DFT results

When ordered Mo<sub>0.75</sub>W<sub>0.25</sub>O<sub>3</sub> (P1) (+1.5% biaxial strain in the (001) plane) is calculated with PBEsol, the calculated band gap is 1.28 eV.
When half-Heusler TiPtGe is calculated with PBEsol, the lowest Γ-point phonon frequency excluding acoustic modes (imaginary reported as negative) is 199.4 cm⁻¹.
When Na<sub>3</sub>HF<sub>2</sub> (Immm) (-1.6% uniaxial strain along [001]) is calculated with r²SCAN (remark: without LO-TO splitting), the highest Γ-point phonon frequency is 840 cm⁻¹.
We ran MACE-MPA-0 (machine-learned potential) on the calcium lead oxide Ca<sub>3</sub>PbO<sub>5</sub> (P-43m) and found that its lowest Γ-point phonon frequency excluding acoustic modes (imaginary reported as negative) is -103.2 cm⁻¹.
We ran PBEsol on pyrochlore Lu<sub>2</sub>Zr<sub>2</sub>O<sub>7</sub> (Fd-3m) and found that its total (electronic + ionic) dielectric constant is 72.3.
We ran SevenNet-0 (machine-learned potential) on the potassium lithium aluminum silicide KLiAl<sub>2</sub>Si<sub>2</sub> (P4mm) and found that its Voigt–Reuss–Hill shear modulus is 8.53 GPa, its Young's modulus (Voigt–Reuss–Hill average) is 22.48 GPa, its second-order elastic constant C<sub>11</sub> is 49.10 GPa, its second-order elastic constant C<sub>12</sub> is 14.45 GPa, its second-order elastic constant C<sub>13</sub> is 10.28 GPa and its second-order elastic constant C<sub>33</sub> is 26.37 GPa.
We ran PBEsol on Al<sub>4</sub>Se<sub>3</sub>O<sub>2</sub> (C2/m) and found that its lowest Γ-point phonon frequency excluding acoustic modes (imaginary reported as negative) is 63.45 cm⁻¹.
When AgSbS<sub>3</sub> (Cmcm) is calculated with PBEsol, the Θ<sub>D</sub> (elastic) is 223.1 K.
We ran PBEsol on indium antimonide (P4<sub>2</sub>/mnm) and found that its V/N is 36.7 Å3/atom. Experimentally, InSb (F-43m) has a volume of 33.85 Å³/atom (diffraction).
When the barium magnesium oxide Ba<sub>3</sub>MgO<sub>4</sub> (Pm-3m) is calculated with LDA (VWN), the m<sub>h</sub>* (harmonic average over directions) is 0.834 mₑ.
When the Sc-Al-Hg compound Sc<sub>2</sub>AlHg (Fm-3m) is calculated with HSE06, the lowest Γ-point phonon frequency excluding acoustic modes (imaginary reported as negative) is 114.3 cm⁻¹.
We ran rVV10 on Na<sub>2</sub>ScO<sub>6</sub>Cl (R-3) and found that its Θ<sub>D</sub> (elastic) is 680.9 K.